DFT (PBEsol) gives Lu2Ge2O7 (lutetium digermanate) (Fd-3m) (cell parameters taken from Lu2Zr2O7) a calculated smallest direct gap of 1.932 eV. DFT (LDA) predicts that ZrTiCl8 (P2) (under biaxial strain of +0.5% in the (001) plane) has a calculated band gap of 2.32 eV. DFT (PBEsol) gives Ga2AlAs3 (P3m1) ([11-20] axis strained uniaxially by +1%) a calculated band gap of 0.63 eV. LDA+U gives V2O5 (divanadium pentoxide) (C2/m) (remark: doubtful: it includes the strain energy of another functional's geometry) an energy relative to the Pmmn structure of 111.9 meV/atom. GLLB-SC gives InAlN2 (P3m1) ([0001] axis strained uniaxially by +1%) a calculated band gap of 1.94 eV. In the lab, Al0.5In0.5N (alloy, wurtzite, P63mc) shows an optical gap of 2.56 eV (film, sputtered on sapphire, degenerate n-type 10^20-10^21 cm-3, Burstein-Moss shifted). DFT (PBE) predicts that NaCuSc2Te4 (P4/mmm) has a formation energy of -0.77 eV per atom. DFT (r2SCAN) predicts that Li2AgIn (F-43m) has a density of states within about 0.2 eV of the Fermi level of 0.308 states/eV per atom and a mean Fermi velocity of 10.85 10⁵ m/s. DFT (r2SCAN) predicts that CaLuMn2O6 (Pmc2_1) has a magnetic moment of 0.70 μB per atom. DFT (r2SCAN) predicts that KSrCO3F (P-6m2) (+4.5% [0001] uniaxial strain, lateral dimensions fixed) has a lowest optical phonon at the zone centre (negative if imaginary) of 69.73 cm⁻¹, a mean electronic relative permittivity of 2.209, a long-wavelength refractive index (mean over directions) of 1.486 and a birefringence (extraordinary less ordinary index) of -0.109. Measurements on unstrained KSrCO3F (P-6m2) find a size of the birefringence of 0.1049 (at 1064 nm, refractive indices measured at five wavelengths). HSE03 gives GaInAs2 (P3m1) a calculated band gap of 0.28 eV. In the lab, Ga0.5In0.5As (alloy, F-43m) shows a band gap of 0.72 eV (polycrystal, 300 K, direct, n = 5e16 to 2.5e18 cm-3, photoconductivity). hybrid DFT (HSE06) predicts that a sheet of CoNiBr4 (in-plane strain: +2.25%, biaxial) has a calculated band gap of 2.91 eV. DFT (r2SCAN) predicts that tavorite-type FeSO4F (C2/c) has a largest spin moment on one atom of 4.210 μB. Experiment gives it an ordered moment of 4.32 μB (for Fe, 2 K, neutron powder diffraction). LAK gives KCaWNbO6 (F-43m) (at 5 GPa) a density of states within about 0.2 eV of the Fermi level of 0.233 states/eV per atom. PET-OMat-S (machine-learned potential) predicts that IrRu3Si4 (Pm) has a bulk modulus of 219 GPa. MACE-MPA-0 (machine-learned potential) predicts that VTaSi2 (Pmm2) (remark: doubtful: it relaxed to a cell whose proportions differ from the given one's by over 8%) has a lowest optical phonon at the zone centre (negative if imaginary) of 139.1 cm⁻¹. SevenNet-0 (machine-learned potential) predicts that Mg3S2Te (P3m1) has a lowest optical phonon at the zone centre (negative if imaginary) of 54.62 cm⁻¹. PBE+D3(BJ) gives WMoS2Se2 (P-6m2) (under biaxial strain of -1.5% in the (0001) plane) an energy relative to the unstrained cell of 7.306 meV/atom and a mean in-plane stress, positive in tension of -4.128 GPa. DFT (r2SCAN) gives SiSn3Se8 (Cmmm) (at 1 GPa) (remark: doubtful) a density of states within about 0.4 eV of the Fermi level of 0.423 states/eV per atom. DFT (PBE) predicts that Ti2Cd (I4/mmm) (on the lattice of Hf2Cd) (remark: doubtful) has a density of states within about 0.2 eV of the Fermi level of 0.743 states/eV per atom. LDA+U predicts that PbFe2SnO6 (P4/mmm) (under 1.5 GPa) has a density of states within about 0.2 eV of the Fermi level of 0.279 states/eV per atom, a spin polarisation near the Fermi level of 70.24 % and a largest spin moment on one atom of 3.751 μB. DFT (PBE) predicts that body-centered tetragonal zinc monoxide (under biaxial strain of +3% in the (001) plane) has a hole mass (harmonic mean over directions) of 0.393 m_e. Experiment gives unstrained ZnO (wurtzite, P63mc) a hole mass of 0.59 m_e. GFN1-xTB (tight binding) gives WMo3S6Se2 (P3m1) (under biaxial strain of +1.5% in the (0001) plane) (remark: doubtful: it relaxed to a cell whose proportions differ from the given one's by over 8%) an energy relative to the unstrained cell of 4.689 meV/atom and a mean in-plane stress, positive in tension of 2.713 GPa. PW91 predicts that Zr3CN2 (P-3m1) has a calculated band gap of 0.00 eV. SevenNet-l3i5 (machine-learned potential) gives KLiTa2O6 (R3) (remark: without LO-TO splitting) a highest zone-center phonon of 921 cm⁻¹. rSCAN predicts that Pd2GeSi (P21/m) has a density of states within about 0.2 eV of the Fermi level of 0.278 states/eV per atom. SevenNet-l3i5 (machine-learned potential) predicts that CsAg3O2 (P-3m1) (remark: without LO-TO splitting) has a highest zone-center phonon of 534 cm⁻¹. PET-OMAD-S (machine-learned potential) predicts that ZrMo5N6 (C2/m) (under biaxial strain of +2% in the (010) plane) has an energy relative to the unstrained cell of 15.35 meV/atom and a mean in-plane stress, positive in tension of 12.01 GPa. DFT (r2SCAN) gives CoV2RuO6 (R3) (under biaxial strain of -1% in the (0001) plane) (remark: doubtful) a lattice constant a of 4.881 Å, a lattice constant c of 14.34 Å, a density of 6.027 g/cm³, a mean distance to the nearest neighbour of 1.930 Å, a shortest distance from Co to its first shell of neighbours of 1.959 Å and a longest distance from Co to its first shell of neighbours of 2.118 Å. rev-vdW-DF2 gives rock-salt germanium(II) selenide a volume of 22.4 Å³ per atom. In the lab, GeSe (Pnma) shows a volume of 22.57 Å³/atom (diffraction). DFT (r2SCAN) predicts that HfP2S6 (Fdd2) (under biaxial strain of -1% in the (001) plane) has a lattice constant a of 7.892 Å, a lattice constant b of 11.31 Å, a lattice constant c of 21.75 Å, a density of 2.961 g/cm³, a mean distance to the nearest neighbour of 2.077 Å and a shortest distance from S to its first shell of neighbours of 2.013 Å. DFT (PBE) predicts that Mn6IrNi (P4/mmm) has a density of states within about 0.2 eV of the Fermi level of 1.314 states/eV per atom, a spin polarisation near the Fermi level of 6.38 % and a largest spin moment on one atom of 0.637 μB. DFT (r2SCAN) predicts that B6N5P (Cm) has a transverse speed of sound in a polycrystal of 9.514 km/s and an elastic Debye temperature of 1638 K.